Computed values

As6S5 [P1] | HSE06 | theoretical band gap: 2.26 eV
sodium metabismuthate (NaBiO3) [Pn-3] | HSE06 | theoretical band gap: 2.16 eV [experiment: NaBiO3 (R-3): band gap = 2.53 eV]
PdSeS [P21] | HSE06 with spin-orbit coupling | theoretical band gap: 1.33 eV [experiment: PdSeS (PdS2 type): band gap = 0.65 eV]
aluminum oxide Al16O23 [C2] | HSE06 | theoretical band gap: 5.46 eV
cesium palladium iridium telluride Cs2Pd3Ir6Te12 [P-31m] | r2SCAN | theoretical band gap: 0.00 eV
cesium zinc oxide Cs2ZnO2 [Ibam] | HSE06 | theoretical band gap: 3.73 eV
Cd2GeSiAsP3 [P1] | G0W0 with spin-orbit coupling | theoretical band gap: 1.91 eV
molybdenum(IV) selenide (MoSe2) [P-6m2] | DD-r2SCANH with spin-orbit coupling | theoretical band gap: 1.75 eV [experiment: MoSe2 (P-6m2): optical gap = 1.54 eV (film, 1 layer, room-temperature photoluminescence)]
barium zirconium titanium oxide Ba3Zr2TiO9 [P-3m1] | HSE06 | theoretical band gap: 4.09 eV
Sr4SbTe2Br [I4/mmm] | HSE06 | theoretical band gap: 1.71 eV
strontium silver sulfide Sr3Ag2S4 [R-3m] | DD-r2SCANH with spin-orbit coupling | theoretical band gap: 3.29 eV
calcium monoselenide (CaSe) [P63/mmc] | HSE06 | theoretical band gap: 3.20 eV [experiment: CaSe (NaCl type, Fm-3m): band gap = 3.85 eV (single crystal, 2 K, indirect, X conduction band to Γ valence band)]